{"formula": "Ga8 La3", "sg": "Immm, no. 71", "case": "interstitial H (H_i)", "xc": "r2SCAN", "interstitial hydrogen binding energy [eV]": 0.33, "lattice volume expansion due to a single hydrogen interstitial [Å³]": -0.2, "change in total magnetic moment of the cell on adding one H atom [Bohr magnetons]": 0.00}
{"formula": "N3 Sc1 Y2", "sg": "P-3m1, no. 164", "case": "neutral N vacancy (V_N), N-rich regime", "xc": "r2SCAN", "formation enthalpy [eV]": 2.74}
{"formula": "Ag7 Na6 (0001)", "sg": "R-3m, no. 166", "xc": "RPA, on RPBE's structures", "remark": "relaxed again to a volume 10% larger than its try's", "adsorption energy of OH in the random phase approximation [eV]": -1.05}
{"formula": "B3 Ni1 Zr3 (011)", "sg": "Cmcm, no. 63", "case": "nonmagnetic calculation", "xc": "r2SCAN", "E_vac − EF [eV]": 3.61}
{"formula": "Fe6CoAl", "sg": "R-3m", "case": "(01-12) surface", "xc": "r2SCAN", "surface energy [J/m^2]": 2.60}
{"formula": "Cu3 I1 S1 (010)", "sg": "Pnma, no. 62", "case": "slab: large", "xc": "the study of adsorption in HSE06+D4 (starting from r²SCAN+rVV10's structures)", "HSE06-D4 adsorption energy of CO [eV]": -0.50}
{"formula": "B2 Ca1 Mn1 O5", "sg": "P2_1/c, no. 14", "xc": "r²SCAN+U", "calculated band gap [eV]": 3.96}
{"formula": "O3 Rb2 Sn2", "sg": "R-3m, no. 166", "xc": "HSE06+D3", "calculated lowest direct bandgap [eV]": 1.55, "calculated electronic band gap Eg with SOC included [eV]": 1.45, "ρ_calc [g/cc]": 4.92, "formation energy ΔEcp relative to the most competing phases [meV/atom]": -28}
{"formula": "ilmenite TiSnO3", "xc": "HSE06", "calculated band gap [eV]": 1.89, "measured": "band gap 1.82 eV (powder, diffuse reflectance)"}
{"formula": "ordered Bi2Se0.5S2.5", "sg": "C2/m, no. 12", "xc": "HSE06", "calculated lowest direct bandgap [eV]": 1.05, "calculated electronic band gap Eg with SOC included [eV]": 0.44}
{"formula": "As1 In1 Se1 Zn1", "sg": "R3m, no. 160", "case": "interstitial F (F_i)", "xc": "a hydrogen-like model (on r²SCAN+rVV10's band mass)", "remark": "a hydrogen-like estimate", "acceptor CTL w.r.t. VBM [eV]": 0.04, "energy separation between the deepest defect level and the nearest band edge [eV]": 0.04}
{"formula": "Ba1 Cd1 O2", "sg": "Pnma, no. 62", "xc": "the Wannier-Mott model (on r²SCAN's masses and permittivity)", "remark": "by the Wannier-Mott model", "calculated Eb of the optical-gap exciton [eV]": 0.16}
{"formula": "C1 N2 Sc6", "sg": "C2/m, no. 12", "case": "interstitial F (F_i)", "xc": "r2SCAN", "interstitial fluorine binding energy [eV]": 5.67, "lattice volume expansion due to a single fluorine interstitial [Å³]": -1.4, "change in total magnetic moment of the cell on adding one F atom [Bohr magnetons]": 0.00}
{"formula": "La2 N1 Tl1", "sg": "Cmcm, no. 63", "case": "neutral N vacancy (V_N)", "xc": "r2SCAN", "vacancy-induced change in total magnetic moment [Bohr magnetons]": 0.00}
{"formula": "B6 Ta1 Zr2 (11-21)", "sg": "P6/mmm, no. 191", "xc": "r2SCAN", "remark": "on (11−21), next to B, Ta and Zr", "energy of dissociatively adsorbed H2 with adjacent fragments, using the r²SCAN functional [eV]": -0.65}
{"formula": "CaV3O7", "sg": "Pnma", "xc": "r²SCAN+U", "remark": "the magnetic order is undecided", "maximum local moment m_max [Bohr magnetons]": 0.71, "saturation magnetic polarisation Js [T]": 0.00, "energy by which FM order is favored over the best competing order [meV per magnetic atom]": -1}
{"formula": "Ir5 Nb3 (110)", "sg": "Cmmm, no. 65", "xc": "r2SCAN", "surface energy [J/m^2]": 2.66}
{"formula": "triclinic rubidium niobate", "xc": "r2SCAN", "bulk modulus B [GPa]": 45}
{"formula": "Mg4CdAl3Cr4S16", "sg": "P2/m", "xc": "HSE06", "ρ_calc [g/cc]": 3.13, "formation energy ΔEcp relative to the most competing phases [meV/atom]": 68}
{"formula": "Sb1 Sc3 Te2 (001)", "sg": "Immm, no. 71", "xc": "r2SCAN", "remark": "on (001), with the saddle 0.22 eV below the gas", "dissociative adsorption barrier of gas-phase H2 (r2SCAN) [eV]": 0}
{"formula": "Hf1 N1 Zr1 (011)", "sg": "Pmn2_1, no. 31", "xc": "r2SCAN", "surface energy [J/m^2]": 2.22}
{"formula": "Cu1 O32 Se8 Te7", "sg": "P1, no. 1", "xc": "r2SCAN", "ΔHf [eV atom⁻¹]": -0.86}
{"formula": "Cs2KSb2Cl9", "sg": "P-3m1", "xc": "r²SCAN+rVV10", "volume [Å3/atom]": 31.5}
{"formula": "C1 Ga2 Zr6", "sg": "P2_1/c, no. 14", "xc": "r2SCAN", "ΔHf [eV atom⁻¹]": -0.51}